[PBEsol] Tl2PbI2Cl2 (Cm): volume = 38.1 Å³ per atom
[r2SCAN] Sr2HfS4 (Pbam): volume = 25.0 Å³ per atom
[PBEsol] Sc2Ni2Ge (Immm), biaxially strained by +3% in the (010) plane: volume = 16.0 Å³ per atom
[vdW-DF2] Sb2Ga3BP6 (Pmm2): volume = 23.1 Å³ per atom
[r2SCAN] CsRbTe (F-43m): volume = 56.3 Å³ per atom
[HISS] niggliite (PtSn), biaxially strained by -1.5% in the (0001) plane: volume = 19.6 Å³ per atom; vs experiment: unstrained PtSn (P63/mmc): volume 19.91 Å³/atom (diffraction)
[r2SCAN] ZnWO4 (P2/c), +1.2% uniaxial strain along [001]: volume = 11.0 Å³ per atom; vs experiment: unstrained ZnWO4 (P2/c): volume 11.03 Å³/atom (diffraction)
[HSE06+D3(BJ)] VMoS4 (Amm2): volume = 16.2 Å³ per atom
[AM05] SrAuIn (P-1): volume = 26.0 Å³ per atom
[PET-OMAD-S (machine-learned potential)] YScO4 (Cm), 6 GPa: volume = 11.1 Å³ per atom
[HSEsol] Ru4Zr3Ge (Im-3m): volume = 15.7 Å³ per atom
[PET-OMat-S (machine-learned potential)] Rh5Cu (P4/mmm), 4 GPa: volume = 13.5 Å³ per atom
[PBEsol] Sc2ZrPd3 (Immm): volume = 18.3 Å³ per atom
[PBEsol] Mg2CdBN3 (P63/mmc): volume = 13.7 Å³ per atom
[mBEEF] wurtzite beryllium monosulfide (P63mc), 16 GPa: volume = 12.6 Å³ per atom
[PET-OMat-S (machine-learned potential)] Ga4Al2N4SbP (Cm), biaxially strained by -1.5% in the (100) plane: volume = 14.7 Å³ per atom
[r2SCAN] OsPdSb (F-43m): volume = 18.6 Å³ per atom
[PBEsol] Rb2SiP2 (Ibam): volume = 29.0 Å³ per atom
[r2SCAN] Pb2SSe (I41/amd), 2 GPa: volume = 27.1 Å³ per atom
[HSE12] NiAs-type magnesium selenide (P63/mmc), biaxially strained by +1.5% in the (0001) plane: volume = 20.7 Å³ per atom
[PBEsol] LaCaNiCu (Amm2): volume = 22.2 Å³ per atom
[HSE06] ScCoFeGe2 (I-4m2), biaxially strained by -2.25% in the (001) plane: volume = 14.2 Å³ per atom
[HSE06] Rb2FeBr4 (I4/mmm) (remark: not the ground state): volume = 34.7 Å³ per atom
[r2SCAN] scandium orthovanadate (ScVO4) (Cmcm): volume = 13.1 Å³ per atom; vs experiment: ScVO4 (I41/amd): volume 11.72 Å³/atom (diffraction)